{"compound": "tetragonal GaIn₃N₄", "space_group": "I4̄2m", "method": "HSE06 hybrid DFT", "computed direct band gap [eV]": 0.96, "computed E_g (with SOC) [eV]": 0.95}
{"compound": "rhombohedral SnHfO₃", "space_group": "R3̄", "method": "HSE06 hybrid DFT", "computed direct band gap [eV]": 4.40, "computed E_g (with SOC) [eV]": 3.28}
{"compound": "stannite Cu2HgGeS4", "space_group": "I-42m", "measured": "density = 5.5339 g/cm³ (low-temperature tetragonal, calculated from X-ray cell); Cu2HgGeS4 (high-temperature orthorhombic, Pmn21): band gap = 1.6 eV", "method": "r²SCANh", "computed direct band gap [eV]": 0.97, "ρ [g/cm^3]": 5.53, "decomposition energy (negative if stable) [meV per atom]": -14}
{"compound": "rhombohedral Al₃InO₆", "space_group": "R3", "method": "HSE06 hybrid DFT", "computed direct band gap [eV]": 5.61}
{"compound": "rhombohedral TlOHF₂", "space_group": "R3m", "method": "HSE06 hybrid DFT", "computed direct band gap [eV]": 3.07}
{"compound": "trigonal Ir₂SrO₆", "space_group": "P3̄1m", "method": "HSE06 hybrid DFT", "computed direct band gap [eV]": 1.37}
{"compound": "cubic Sc₃YO₆", "space_group": "Ia3̄", "method": "HSE06 hybrid DFT", "computed direct band gap [eV]": 5.48, "computed E_g (with SOC) [eV]": 5.43, "ρ [g/cm^3]": 4.22, "decomposition energy (negative if stable) [meV per atom]": 33}
{"compound": "orthorhombic Ag₃SBr", "space_group": "Cmcm", "measured": "Ag3SBr (cubic anti-perovskite, Pm-3m): band gap = 0.97 eV (film, photothermal deflection spectroscopy)", "method": "r²SCANh", "computed direct band gap [eV]": 1.46, "computed E_g (with SOC) [eV]": 1.41, "ρ [g/cm^3]": 6.39, "decomposition energy (negative if stable) [meV per atom]": 28}
{"compound": "orthorhombic Al₂SrTe₄", "space_group": "Fddd", "method": "HSE06 hybrid DFT", "computed direct band gap [eV]": 2.48, "computed E_g (with SOC) [eV]": 2.26}
{"compound": "trigonal Ti₂Zn₃Se₃S₄", "space_group": "P3̄", "method": "HSE06 hybrid DFT", "computed direct band gap [eV]": 0.97, "computed E_g (with SOC) [eV]": 0.84}
{"compound": "monoclinic CaZnS₂O₈", "space_group": "C2/m", "method": "HSE06 hybrid DFT", "computed direct band gap [eV]": 7.10, "ρ [g/cm^3]": 3.27, "decomposition energy (negative if stable) [meV per atom]": 24}
{"compound": "monoclinic MoVLiO₆", "space_group": "P2₁/m", "method": "HSE06 hybrid DFT", "computed direct band gap [eV]": 4.16, "computed E_g (with SOC) [eV]": 4.09}
{"compound": "Zn2Ti3O8", "space_group": "Pmn21", "method": "r2SCAN meta-GGA", "computed direct band gap [eV]": 2.66}
{"compound": "SmTiO2N", "space_group": "Pmc21", "method": "r²SCANh", "remark": "4f levels left out", "computed direct band gap [eV]": 2.83}
{"compound": "Li2Mg2Hf3N6", "space_group": "R-3m", "method": "HSE06 hybrid DFT", "computed direct band gap [eV]": 3.23, "computed E_g (with SOC) [eV]": 2.29}
{"compound": "monoclinic Si₃O₄", "space_group": "C2", "method": "HSE06 hybrid DFT", "computed direct band gap [eV]": 4.55}
{"compound": "orthorhombic ZnH₂O", "space_group": "Pna2₁", "method": "r2SCAN meta-GGA", "computed direct band gap [eV]": 4.74}
{"compound": "rhombohedral ZnHfAsN", "space_group": "R3̄m", "method": "HSE06 hybrid DFT", "computed direct band gap [eV]": 1.04, "computed E_g (with SOC) [eV]": 0.00}
{"compound": "orthorhombic AlLi₅Cs₆As₂Te₂Se₂", "space_group": "Ibam", "method": "HSE06 hybrid DFT", "computed direct band gap [eV]": 2.46, "computed E_g (with SOC) [eV]": 2.34}
{"compound": "monoclinic MoGaO₄", "space_group": "C2/m", "method": "HSE06 hybrid DFT", "computed direct band gap [eV]": 2.71}
{"compound": "monoclinic AlCsGeO₄", "space_group": "P2₁", "method": "r²SCAN0", "computed direct band gap [eV]": 6.78, "computed E_g (with SOC) [eV]": 6.78, "ρ [g/cm^3]": 4.12, "decomposition energy (negative if stable) [meV per atom]": 14}
{"compound": "trigonal InLiSeS", "space_group": "P3̄m1", "method": "HSE06 hybrid DFT", "computed direct band gap [eV]": 1.88}
{"compound": "scheelite-type KTcO4", "space_group": "I41/a", "method": "HSE06 hybrid DFT", "computed direct band gap [eV]": 4.72}
{"compound": "cubic TiPbBa₂O₆", "space_group": "Fm3̄m", "method": "HSE06 hybrid DFT", "computed direct band gap [eV]": 3.00}